alpha-Fe2O3: calculated and measured properties

Curie-Weiss temperature
- calculated, r2SCAN linear response: -1325 K
- calculated, r2SCAN+U fit to orders: -1040 K
- lab: -2000 K (hematite)
- lab: -2940 K (α, from susceptibility well above the Néel temperature)
- lab: -3000 K (α (haematite), very approximate, Curie-Weiss law poorly obeyed)

Longitudinal speed of sound
- calculated, r2SCAN+U: 8.05 km/s
- lab: 7.901 km/s (corundum, ceramic, ultrasonic measurement)
- lab: 7.91 km/s (298 K)
- lab: 7780 m/s, or 7.78 km/s (hematite, sample density 5.007 g/cm3)

Thermal expansion at 300 K
- calculated, r2SCAN: 8.3 10⁻⁶/K
- calculated, r2SCAN, quasi-harmonic to first order: 8 10⁻⁶/K
- lab: 12.5 10⁻⁶/K